DFT results

Task: estimate the DFT (r2SCAN) result for Zr on the Cu site in chalcopyrite CuGaS2 in No. 122 (1 in 8) (remark: doubtful: the moment doesn't fit the electron count, so bands are partly filled on this k-mesh).
Answer: calculated largest gap near E_F 0.810 eV and calculated highest occupied to lowest unoccupied eigenvalue gap 0.000 eV
In experiments on undoped CuGaS2 (chalcopyrite, I-42d), the band gap is 2.38 eV (298 K).

Task: estimate the revPBE0 result for Be on the Mg site in CaIrO3-type MgGeO3 (1 in 6).
Answer: calculated largest gap near E_F 5.491 eV and calculated highest occupied to lowest unoccupied eigenvalue gap 5.491 eV
As measured, undoped MgGeO3 (Pbca) has an optical gap of 5.68 eV (polycrystal, 295 K, diffuse reflectance).

Task: estimate the DFT-PBEsol result for Pb on the Nb site in layered LiNbO2 (1 in 8) (remark: doubtful: the moment doesn't fit the electron count, so bands are partly filled on this k-mesh).
Answer: M_tot per cell 0.873 μ_B and largest atomic spin magnetic moment 0.077 μ_B

Q: What does DFT (LDA) give for a (010) slab of suredaite (PbSnS3) (3.9 Å film) (remark: doubtful: it includes the strain energy of another functional's geometry)?
A: The surface energy per unit area is 0.34 J/m².

Q: What does DFT-PBEsol give for Ta9Co2S6 in No. 189?
A: The density of states N(E) averaged over approximately E_F ± 0.4 eV is 0.517 states/eV per atom.

Q: What does r²SCAN-L give for Ca3Au4Sn in No. 166?
A: The density of states N(E) averaged over approximately E_F ± 0.4 eV is 0.395 states/eV per atom.

Q: What does DFT (r2SCAN) give for LaBiO2Te in P21/m?
A: The hole effective mass (harmonic mean over directions) is 0.510 mₑ.

Q: What does WC give for Zr2VGe6 in No. 21?
A: The density of states N(E) averaged over approximately E_F ± 0.4 eV is 0.432 states/eV per atom.

Q: What does hybrid DFT (HSE06) give for a (110)-cut slab of MgZrZn2 (about 9 Å thick, with Ag for the outermost Mg)?
A: The density of states N(E) averaged over approximately E_F ± 0.2 eV is 0.535 states/eV per atom.

Q: What does BEEF-vdW give for the (11-20) surface of RbLuO2 in P63/mmc (6.8 Å film) (remark: doubtful: it includes the strain energy of another functional's geometry)?
A: The surface energy per unit area is 0.81 J/m².

Q: What does MACE-MPA-0 (machine-learned potential) give for a neutral La-on-Pt antisite (4-fold site) in La2RuPt3As4 in P-4m2 (30-atom cell, from the pure elements)?
A: The defect formation energy is 1.50 eV.

Task: estimate the r²SCAN+D3(BJ) result for Na substituting for Sr in SrBi2O4 in C2/m (1 in 4).
Answer: substitutional energy 5.25 eV

Task: estimate the hybrid DFT (HSE06) result for Zn substituting for Mg (next to 4 Ag and 4 Mg) in Mg2LaAg in F-43m (1 in 16).
Answer: substitutional energy 0.25 eV

Task: estimate the r²SCAN+SOC result for a (11-20)-oriented La2YSc surface in No. 160 (7.0 Å film).
Answer: density of states N(E) averaged over approximately E_F ± 0.2 eV 1.555 states/eV per atom

Task: estimate the DFT (LDA) result for CoAg3Cu2 in No. 156.
Answer: net spin moment 0.00 μ_B/atom

Task: estimate the HISS result for HCoOCl in No. 186.
Answer: calculated bandgap energy 5.54 eV

Q: What does BEEF-vdW give for a neutral Zn antisite on the Pt site (7-fold site) in Ba3Pt4Zn7 in No. 2 (28-atom cell)?
A: The density of states N(E) averaged over approximately E_F ± 0.4 eV is 0.454 states/eV per atom.

Q: What does SG4 give for Pd on the Pt site in SrPtAl6 in No. 123 (1 in 4)?
A: The density of states N(E) averaged over approximately E_F ± 0.4 eV is 0.294 states/eV per atom.

Task: estimate the hybrid DFT (HSE06) result for Ti on the Hf site in HfTa2AlC2 in No. 194 (12.5% Ti).
Answer: density of states N(E) averaged over approximately E_F ± 0.4 eV 0.236 states/eV per atom

Task: estimate the DFT-PBEsol result for a (100)-oriented BiAlO3 surface in No. 62 (10.8 Å film).
Answer: valence band maximum below the vacuum level 5.69 eV

Q: What does HISS give for a (010)-oriented Sc2V2O7 surface in No. 12 (8.9 Å film)?
A: The largest atomic spin magnetic moment is 0.803 μ_B.

Q: What does PET-OMat-S (machine-learned potential) give for Li3PTe2Se2 in Pc?
A: The bulk modulus B_0 is 22 GPa.

Q: What does HSE06+D3(BJ) give for Se on the Br site in Y2O2BrI in No. 99 (1 in 4)?
A: The substitutional energy is 2.58 eV.

Task: estimate the optPBE-vdW result for Ti4CuZn in No. 123 (remark: doubtful: it includes the strain energy of another functional's geometry).
Answer: ΔH_f -0.14 eV atom⁻¹